Calculated properties

BaNbO6Sb (P312) was studied in PBE, where its transverse speed of sound in a polycrystal equals 2.596 km/s and its elastic Debye temperature equals 341.8 K.
A freestanding sheet of Br2GeI2Sn (P2/m) (3L) was studied in r2SCAN+rVV10, where its ionization potential equals 5.99 eV.
A freestanding sheet of BiInSb2Te6 (Cm) (2L) was studied in PBE+D3(BJ) (remark: doubtful), where its ionization potential equals 5.02 eV.
Within PBE+D3(BJ), an As-for-Se substitution (As_Se) (site 2 of 5) in Mo4S3Se5 (Pm) (20% As substitution) is found to have a lattice constant a of 5.604 Å, a lattice constant b of 3.219 Å, a lattice constant c of 12.31 Å, a mean distance from the doped site to its 3 nearest neighbours of 2.544 Å and a change in volume per atom of -1.773 %.
Within LDA, Cr2MoSi8W (P-1) is found to have a density of states within about 0.4 eV of the Fermi level of 0.176 states/eV per atom.
CaCl2-type Br2Ca (Pnnm) was studied in PBEsol, where its lattice constant a equals 6.506 Å, its lattice constant b equals 6.851 Å, its lattice constant c equals 4.304 Å, its density equals 3.460 g/cm³, its mean distance to the nearest neighbour equals 2.871 Å and its shortest distance between two atoms equals 2.871 Å. Experiment gives Br2Ca (Pnnm) a = 6.584, b = 6.871, c = 4.342 Å (diffraction, on the paper's own axes) and a density of 3.38 g/cm³ (298 K).
Within rev-vdW-DF2, a sheet of SnGeSSe (Pmc21) (2 layers) is found to have a mean distance to the nearest neighbour of 2.562 Å, a height between the outermost atoms of 8.296 Å and a mean spacing of the layers of 5.460 Å.
A (11-20) slab of MgN2Si (P3m1) (9.3 Å thick) was studied in PBEsol+D3, where its electron affinity equals 3.06 eV.